We ran HSE06 on AlAsS3Sc3 (space group Immm, orthorhombic) and found that its density of states within about 0.4 eV of the Fermi level is 0.355 states/eV per atom, its highest zone-centre vibration of the computed cell is 332.6 cm⁻¹ and its energy of mixing from Sc4AsS3 and Al4AsS3 in the I4/mmm structure is 38.59 meV/atom. We ran PBEsol on AlLuO6Y2 (space group R-3, rhombohedral) and found that its elastic constant C33 is 219.3 GPa, its elastic constant C44 is 54.17 GPa, its Poisson's ratio (Hill average) is 0.279, its longitudinal speed of sound in a polycrystal is 6.085 km/s, its transverse speed of sound in a polycrystal is 3.369 km/s and its elastic Debye temperature is 488.1 K. In the lab, unstrained NaF (Fm-3m) shows a highest zone-centre phonon of 250.5 cm⁻¹. We ran PBEsol on B1 sodium fluoride (under biaxial strain of +3% in the (111) plane) (remark: doubtful; without LO-TO splitting) and found that its highest zone-center phonon is 231 cm⁻¹. We ran r2SCAN on MgV2Ga4 (space group I4/mmm) and found that its resistivity from phonons at 300 K (in the basal plane) is 31.64 μΩ cm, its resistivity from phonons at 300 K (along c) is 21.45 μΩ cm, its electron-phonon coupling constant λ is 0.345 and its electrons' mean free path at 300 K is 6.646 nm. When Bi3GaHf2 (space group P-4m2, tetragonal) (-4.5% biaxial (001) strain at constant perpendicular cell length) is calculated with PBEsol, the lowest optical phonon at the zone centre (negative if imaginary) is 70.95 cm⁻¹. We ran r2SCAN on P5Ta3 (space group Cmcm, orthorhombic) (under biaxial strain of +3% in the (010) plane) (remark: without LO-TO splitting) and found that its highest zone-center phonon is 418 cm⁻¹. We ran PBEsol on AlBGa4N6 (space group R3, rhombohedral) (+1% [0001] uniaxial strain) (remark: without LO-TO splitting) and found that its highest zone-center phonon is 772 cm⁻¹. We ran PBEsol on K3AuC4N4 (space group R3c) and found that its volume is 20.0 Å³ per atom. When B2PSb (space group P-4m2, tetragonal) is calculated with MACE-MPA-0 (machine-learned potential) (remark: without LO-TO splitting), the highest zone-center phonon is 504 cm⁻¹. When Mg2Zn2S3Te (space group Cmmm) (on the lattice of Mg2Cd2S3Te) is calculated with PBEsol, the density of states within about 0.2 eV of the Fermi level is 0.144 states/eV per atom. Experiment gives unstrained SiO2 (phase not stated) a band gap of 9.0 eV (300 K). We ran PBE0 on silicon(IV) oxide (space group C2, monoclinic) (uniaxially strained by +1.5% along [100], zero transverse strain) and found that its theoretical band gap is 8.26 eV. When Cd4Hg2S3SeTe2 (space group Cm, monoclinic) is calculated with HISS, the volume is 28.7 Å³ per atom. When BiCuK3MgO6 (space group C2, monoclinic) is calculated with r2SCAN+rVV10 (remark: doubtful), the hole mass (harmonic mean over directions) is 6.081 m_e. We ran MS-B86bl on PdRu4Si5 (space group P4/mmm, tetragonal) (remark: doubtful: it includes the strain energy of another functional's geometry) and found that its formation energy is -0.58 eV per atom. When HfVI6 (space group C2/m) (+0.75% biaxial strain in the (0001) plane) is calculated with r2SCAN+D3(BJ), the magnetic moment is 0.00 μB per atom. We ran HSE06 on SrMg3Ag2 (space group P6/mmm) and found that its theoretical band gap is 0.00 eV. We ran r2SCAN on MoSi (space group Pm-3m) and found that its density of states within about 0.2 eV of the Fermi level is 1.136 states/eV per atom and its mean Fermi velocity is 4.497 10⁵ m/s. We ran optB88-vdW on NbSe3TeW (space group P3m1, trigonal) and found that its formation energy is -0.54 eV per atom. When Au2MoTa3 (space group Amm2, orthorhombic) is calculated with r2SCAN, the mean distance from Mo to its 12 nearest neighbours is 2.921 Å. When Hf2Ge (space group I4/mcm) is calculated with LDA, the density of states within about 0.2 eV of the Fermi level is 0.400 states/eV per atom. When Ca2HfS4 (space group I4/mmm, tetragonal) is calculated with PBEsol (remark: without LO-TO splitting), the highest zone-center phonon is 414 cm⁻¹. When Cu4NiTa (space group F-43m, cubic) (in the unit cell of TaPtCu4) is calculated with SevenNet-l3i5 (machine-learned potential) (remark: without LO-TO splitting), the highest zone-center phonon is 365 cm⁻¹. When F6IRb (space group R-3, rhombohedral) (in the unit cell of CsIF6) is calculated with DD-RSH-CAM, the theoretical smallest direct gap is 8.123 eV. We ran PET-OMat-S (machine-learned potential) on In2Ga4N4SbAs (space group C2) (remark: doubtful: the cell and its end members may not have kept one structure) and found that its energy of mixing from InGa2N2As and InGa2N2Sb in the Imm2 structure is 6.737 meV/atom.